Simulation summary

Compound  Space group  Case  Functional  Remark  Volume [Å³ per atom]  experimental value
C9H5N  #2  -  r2SCAN+D3(BJ)  -  10.8  volume 11.28 Å³/atom (120 K, diffraction)
Ti6RuBi  #200  under 6 GPa pressure  PET-OMat-S (machine-learned potential)  -  16.4  -
Ba2FeF6  I4/mmm  no spin  r2SCAN  -  14.5  -
Rh3Ni7  #12  -  PBEsol  -  11.5  -
SeO2  #26  (010) plane strained biaxially by -2%  CHGNet 0.3.0+D3(BJ) (machine-learned potential)  doubtful: it relaxed to a cell whose proportions differ from the given one's by over 8%  13.2  unstrained SeO2 (P42/mbc): volume 14.65 Å³/atom (173 K, diffraction)
TlSnSbBr6  P312  -  r2SCAN  -  38.2  -
Cs3SbBr6  #225  -  r2SCAN  -  46.7  -
Co2Pt2NiAl  C2/m  -1.5% uniaxial strain along [001]  EAM (force field)  -  12.9  -
CaLaCuSSe2  #63  -  r2SCAN  -  24.0  -
Sc4AsSe3  #139  -  BEEF-vdW  -  20.9  -
L12 TiPd3  #221  (111) plane strained biaxially by -2%  MEAM (force field)  -  14.6  unstrained TiPd3 (Pm-3m): volume 13.94 Å³/atom (diffraction)
Sn3InN  #221  -  PET-OMAD-S (machine-learned potential)  -  21.9  -
Si7C  Pm  at 5 GPa  PET-OMat-S (machine-learned potential)  -  16.7  -
Ni2Ge  #189  -  HSE06  doubtful: it relaxed to a cell whose proportions differ from the given one's by over 8%  11.7  -
Sr2Zn3Ga4Si  #115  (001) plane strained biaxially by -1.6%  PBEsol  -  19.2  -
C2Cl4N3Sb  Cmcm  -  r2SCAN+D3(BJ)  -  20.4  -